First-principles data

Compound & Space group & System & Functional & Remark & Result & measured \\
\hline
MgTaPt$_{2}$ & Pmm2 & - & GGA-PBEsol & - & DOS near E$_{F}$ (about ±0.2 eV) 0.528 states/eV per atom; avg. Fermi velocity v$_{F}$ 5.276 10⁵ m/s; Hill-averaged shear modulus G$_{H}$ 70.53 GPa; Hill-averaged Young's modulus 189.2 GPa; directionally averaged bare plasma frequency 5.390 eV; mean ρ$_{0}$ × λ over crystal directions 10.05 10⁻¹⁶ Ω m² & - \\
NaCa$_{2}$InCl$_{6}$ & R3 & - & HLE17 & doubtful & harmonic mean of the directional hole effective masses 4.584 m₀ & - \\
L12 TiNi3 & Pm-3m & - & MEAM (force field) & - & average volume per atom 11.6 A^3/atom & TiNi3 (P63/mmc): volume = 11.67 Å³/atom (diffraction) \\
LiAlSiSe$_{4}$ & I$\bar{4}$ & - & GGA-PBEsol & - & low-frequency dielectric constant 8.5 & - \\
4H-silicon carbide & P6$_{3}$mc & -1% isotropic strain within the (10$\bar{1}$0) plane & GFN1-xTB (tight binding) & - & average volume per atom 11.1 A^3/atom & unstrained SiC (R3m): volume = 10.33 Å³/atom (diffraction) \\
SnZr$_{2}$S$_{2}$Se$_{4}$ & C2 & - & r2SCAN+rVV10 & doubtful: the gap is so narrow that the bands may be inverted & conduction-band effective mass 0.46 m₀ & - \\
LaSeCl & Pnma & - & r²SCAN & - & wavenumber of the lowest-lying optical phonon at the Brillouin zone centre (negative if imaginary) 59.63 cm-1; lattice thermal conductivity at 300 K, averaged over x, y and z 2.014 W m-1 K-1; direction-averaged lattice contribution to the thermal conductivity at 300 K with every element isotopically pure 2.031 W m-1 K-1 & - \\
WSi & P4/nmm & +2% uniaxial strain parallel to [100] & HSE & - & wavenumber of the lowest-lying optical phonon at the Brillouin zone centre (negative if imaginary) 172.6 cm-1 & - \\
AgNi2InSb & P3m1 & - & GGA-PBEsol & - & bulk resistivity at room temperature 11.5 μΩ·cm & - \\
Ca$_{2}$La$_{2}$IrRu$_{3}$Sn$_{4}$ & Fmm2 & - & PET-MAD-S 1.6 (machine-learned potential) & - & formation enthalpy -0.57 eV per atom & - \\
Na$_{2}$AgSb & Cmcm & - & r²SCAN & without LO-TO splitting & top zone-centre optical mode 206 cm-1 & - \\
Pt4CuAgGa2 & Cmmm & - & GGA-PBEsol & - & aggregate shear-wave velocity V$_{S}$ 1.806 km s⁻¹; θ$_{D}$ from the mean sound velocity 249.5 K & - \\
TaWGe$_{2}$ & Pm & - & GGA-PBEsol & - & ρ 12.99 g/cm³; mean nearest-neighbour (NN) spacing 2.569 Å; lattice constant a 2.804 Å; b-axis lattice constant 4.766 Å; c lattice constant 5.072 Å; conventional unit cell angle β 105.9 deg & - \\
CaPtPb$_{2}$O$_{6}$ & Cmmm & - & HSE & without LO-TO splitting & top zone-centre optical mode 654 cm-1 & - \\
ordered Mg$_{0.5}$Cd$_{0.5}$Ag & Fm$\bar{3}$m & - & OFR2 & - & average volume per atom 17.9 A^3/atom & volume = 18.29 Å³/atom (diffraction) \\
SbInS$_{3}$ & P2$_{1}$/m & - & DFT-LDA & - & formation enthalpy -0.50 eV per atom & - \\
In$_{2}$Al$_{3}$As$_{3}$P$_{2}$ & R3m & +1% isotropic strain within the (0001) plane & RS-DDH & - & computed direct gap E$_{g}$,dir 1.950 eV & - \\
Ruddlesden-Popper barium orthostannate & - & -0.5% uniaxial strain parallel to [001] & GGA-PBEsol & - & strain energy E$_{s}$ 0.228 meV/atom; uniaxial normal stress (compression negative) -0.822 GPa & - \\
ordered HfTe$_{0.5}$Se$_{0.5}$ & Imma & - & HSE06+D3(BJ) & doubtful: it relaxed to a cell whose proportions differ from the given one's by over 8% & formation enthalpy -1.08 eV per atom & - \\
Sc$_{2}$InGaN$_{4}$ & P2/m & - & GGA-PBEsol & - & formation enthalpy -1.01 eV per atom & - \\
Ba$_{2}$AlGa$_{3}$O$_{8}$ & P1 & - & r²SCAN & - & formation enthalpy -2.66 eV per atom & - \\
RuIn$_{3}$ & P4$_{2}$/mnm & +2% biaxial strain in (110), no Poisson relaxation & HSE03 & - & computed E$_{gap}$ 0.45 eV & - \\
LiRuBr$_{6}$ & R$\bar{3}$ & - & r²SCAN & not the ground state & formation enthalpy -0.75 eV per atom & - \\
GaAl$_{2}$PAs$_{2}$ & P3m1 & +1.2% isotropic strain within the (0001) plane & HSE & - & computed E$_{gap}$ 2.04 eV & - \\
Ba2SrCa & Pmmm & - & PET-MAD-S 1.6 (machine-learned potential) & - & Hill-averaged shear modulus G$_{H}$ 6.56 GPa; Hill-averaged Young's modulus 16.62 GPa; VRH Poisson's ratio 0.268; isotropic aggregate V$_{P}$ 2.619 km s⁻¹; aggregate shear-wave velocity V$_{S}$ 1.476 km s⁻¹; θ$_{D}$ from the mean sound velocity 128.1 K & - \\
VAu & P4/nmm & - & r2SCAN+SOC & - & DOS near E$_{F}$ (about ±0.2 eV) 0.616 states/eV per atom; largest atomic spin magnetic moment 0.815 μB; maximum magnitude of the site-projected orbital moment 0.002 μB & - \\
sphalerite-type cadmium selenide & - & +3% uniaxial strain parallel to [111] & HSE & - & computed direct gap E$_{g}$,dir 1.401 eV & unstrained CdSe (sphalerite, F-43m): band gap = 1.7 eV (300 K, direct) \\
HfNiSi$_{2}$ & Pmn2$_{1}$ & - & r²SCAN & - & formation enthalpy -0.57 eV per atom & - \\
RbVOBr$_{2}$Cl$_{2}$ & C2 & - & PET-OMat-S (machine-learned potential) & doubtful: it relaxed to a cell whose proportions differ from the given one's by over 8% & Hill-averaged shear modulus G$_{H}$ 3.01 GPa; Hill-averaged Young's modulus 7.47 GPa; highest Γ-point phonon frequency of the simulation cell 999.0 cm-1; enthalpy of mixing ΔH$_{mix}$ from the C2 end members RbVOBr$_{4}$ and RbVOCl$_{4}$ 1.504 meV/atom; VRH Poisson's ratio 0.241; isotropic aggregate V$_{P}$ 1.800 km s⁻¹ & - \\
KSe8 & I-4m2 & - & SevenNet-0 (machine-learned potential) & without LO-TO splitting & top zone-centre optical mode 236 cm-1 & - \\
MgPtPdAu & Pmmm & - & r²SCAN & - & formation enthalpy -0.55 eV per atom & - \\
SrAlGaB2O7 & R3 & -3% biaxial strain in the (0001) plane & HSE & - & average volume per atom 13.8 A^3/atom & - \\